Computed values

PET-OMAD-S (machine-learned potential) predicts that PdTa<sub>2</sub> (P4/nmm) (+0.75% shear strain between [001] and [100]) (remark: without LO-TO splitting) has a maximum zone-center phonon frequency (no LO-TO splitting) of 186 cm-1. HSE06+BSE gives monoclinic lanthanum orthoniobate (+1.6% uniaxial strain along [001]) (remark: doubtful) a lowest direct exciton binding energy of 0.737 eV, a lowest optically allowed excitonic transition energy of 5.013 eV and a refractive index n at 589 nm with electron-hole interaction of 2.183. Measurements on unstrained LaNbO4 (fergusonite, C2/c) find a refractive index of 2.094 (single crystal, middle principal value). PET-OMat-S (machine-learned potential) gives Ca<sub>2</sub>BaS<sub>3</sub> (P-3m1) a lowest optical phonon frequency at Γ (imaginary shown as negative) of 83.26 cm-1. PBEsol gives KY2NbO6 (R3) a lowest optical phonon frequency at Γ (imaginary shown as negative) of 94.26 cm-1, a direction-averaged optical dielectric constant of 4.150, a direction-averaged n(0) of 2.037 and a double refraction (n<sub>e</sub> − n<sub>o</sub>) of -0.058. PET-OMAD-S (machine-learned potential) gives Ta3TiC2Sn2 (P3m1) a Hill-averaged shear modulus G<sub>H</sub> of 73.66 GPa, a polycrystalline Young's modulus (Hill) of 192.0 GPa, a c<sub>11</sub> of 242.8 GPa, a c<sub>12</sub> of 103.9 GPa, a c<sub>13</sub> of 131.8 GPa and a c<sub>33</sub> of 246.4 GPa. PET-OMat-S (machine-learned potential) gives Pt<sub>3</sub>TiZr<sub>2</sub>GeSi<sub>2</sub> (Imm2) a Hill-averaged shear modulus G<sub>H</sub> of 67.58 GPa, a polycrystalline Young's modulus (Hill) of 176.7 GPa, a maximum zone-centre vibrational frequency of the computational cell of 326.9 cm-1, a mixing enthalpy with respect to Imm2 Ti<sub>3</sub>Pt<sub>3</sub>GeSi<sub>2</sub> and Imm2 Zr<sub>3</sub>Pt<sub>3</sub>GeSi<sub>2</sub> of 7.749 meV per atom, a ν<sub>VRH</sub> of 0.308 and a longitudinal acoustic velocity (polycrystalline average) of 5.110 km/s. r2SCAN predicts that Mg2STe (R3m) has a structural energy difference relative to the P3m1 form of 6.98 meV per atom. rVV10 gives NbZrSe<sub>2</sub>Te<sub>2</sub> (P2/m) a mass per unit volume of 6.156 g/cm3, a mean nearest-neighbour distance of 2.738 angstrom, a cell parameter a of 6.497 angstrom, a unit-cell parameter b of 3.748 angstrom, a length of lattice vector c of 6.623 angstrom and a β (conventional cell) of 92.77 deg. r2SCAN+rVV10 predicts that zirconium(IV) selenide (ZrSe<sub>2</sub>) (R-3m) (at 3 GPa) has a V/N of 24 Å³/atom. r2SCAN+SOC predicts that In<sub>2</sub>PdZr (P4/mmm) has a V/N of 20 Å³/atom. r2SCAN predicts that AlN (P42/mnm) (-2% biaxial strain in the (110) plane) has a calculated minimum vertical band gap of 4.744 eV. Measurements on AlN (F-43m) find a smallest direct gap of 5.93 eV (film, spectroscopic ellipsometry). r2SCAN gives Nb3VP4 (P3m1) a bulk elastic modulus of 176 GPa. r2SCAN gives Ag<sub>2</sub>SbGaO<sub>4</sub> (P-3m1) a mass per unit volume of 6.930 g/cm3, a mean nearest-neighbour distance of 2.100 angstrom, a cell parameter a of 3.168 angstrom, a length of lattice vector c of 12.99 angstrom and a ⟨d⟩ from the Sb site to its 6 NNs of 2.283 angstrom. PBEsol predicts that Al<sub>4</sub>PAs<sub>3</sub> (R3m) has a m<sub>h</sub>* (harmonic average over directions) of 0.272 m₀, a Hill-averaged shear modulus G<sub>H</sub> of 40.93 GPa, a polycrystalline Young's modulus (Hill) of 104.0 GPa, a c<sub>11</sub> of 138.3 GPa and a c<sub>12</sub> of 48.71 GPa. mBEEF gives CuSi<sub>2</sub>P<sub>3</sub> (Imm2) (-3% biaxial strain in the (100) plane) a calculated band-gap energy of 0.0 eV. r2SCAN gives CaO<sub>3</sub> (Aea2) (+1.5% biaxial strain in the (001) plane) an ε(0) of 9.